compound; symmetry; theory; theoretical E_g [eV]; observed
Cs2Tl3I5Br2; Pmmm; HSE; 1.8; -
alpha-cristobalite silica; P4_12_12; HSE; 7.5; SiO2 (phase not stated): band gap 9.0 eV (300 K)
bismuth nitride; P4/nmm; r2SCAN+rVV10; 0.0; -
Bi2OS2; P4/nmm; optB86b-vdW; 0.9; band gap 0.99 eV (tetragonal layered, CeOBiS2 type, powder, diffuse reflectance)
zinc tantalate; P4_2/mnm; HSE; 4.5; ZnTa2O6 (Pbcn): band gap 4.36 eV
SrAgO2; Cmcm; r²SCAN; 0.2; -
Tl2Ag3InTe4; Pmn21; r2SCAN+rVV10; 0.6; -
Nb6RhGe; Pm-3; GGA-PBE; 0.0; -